Simulation summary

Within vdW-DF-C09, GaSb (gallium antimonide) (P4$_2$/mnm) is found to have a ΔH$_f$ of -0.02 eV atom⁻¹. As measured, GaSb (F-43m) has a formation enthalpy of -41.9 kJ/mol.